gallium monotelluride (GaTe) in #160
functional: HSE06+D3
volume per atom: 29 Å³/atom
experiment: GaTe (C2/m): volume = 29.94 Å³/atom (diffraction)

Ta3Ru12Ga10Ge in Amm2
functional: DFT (r2SCAN)
crystallographic density D_x: 11.42 g cm⁻³

BiY3O7 in #2
functional: DFT (r2SCAN)
crystallographic density D_x: 6.41 g cm⁻³
decomposition energy ΔE_d (compound minus competing phases): -33 meV atom⁻¹
crystal binding energy relative to isolated atoms: 6.14 eV/atom

Ti15Sr16PoO48 in #148
functional: DFT (r2SCAN)
calculated E_gap: 1.6 eV

barium carbonate (BaCO3) in #160
functional: r2SCAN+rVV10
calculated minimum direct band gap: 5.54 eV

Pt2TiMg in #139
functional: DFT (r2SCAN)
calculated E_gap: 0.0 eV

Tm2BaO4 in #63
functional: DFT (r2SCAN)
crystallographic density D_x: 8.46 g cm⁻³
decomposition energy ΔE_d (compound minus competing phases): 46 meV atom⁻¹

AlGa4LuLa2O12 in #73
functional: hybrid DFT (HSE06)
calculated E_gap: 5.1 eV

Hg3Cu14Si7Se24 in #1, (011)-oriented surface
functional: DFT (r2SCAN)
remark: perhaps lowered by a distortion
γ_surf: 0.3 J/m²

OsSiAsP in #62
functional: DFT (r2SCAN)
volume per atom: 16 Å³/atom

Nb3Cu2Pb2 in I4/mmm, (001) surface, slab: large
functional: DFT (r2SCAN)
r²SCAN adsorption energy of H: 0.73 eV

tetragonal BaO2 in I4/mmm
functional: r2SCAN+U ΔSCF, scaled to measurement
estimated position of the lowest-energy 4f–5d absorption of trivalent cerium: 3.02 eV

Co4Mn2BaAs4 in #139
functional: DFT (r2SCAN)
E_form: -0.4 eV/atom

InCoSc2 in #225
functional: DFT (r2SCAN)
crystallographic density D_x: 5.63 g cm⁻³
decomposition energy ΔE_d (compound minus competing phases): 85 meV atom⁻¹
crystal binding energy relative to isolated atoms: 4.18 eV/atom
D(E_F): 0.36 per eV per atom

KHTeO3 in #14
functional: r2SCAN+rVV10
crystallographic density D_x: 3.65 g cm⁻³
decomposition energy ΔE_d (compound minus competing phases): 62 meV atom⁻¹
crystal binding energy relative to isolated atoms: 3.73 eV/atom

BaSr3Ti2Ge2O12 in Pn-3m
functional: hybrid DFT (HSE06)
volume per atom: 12 Å³/atom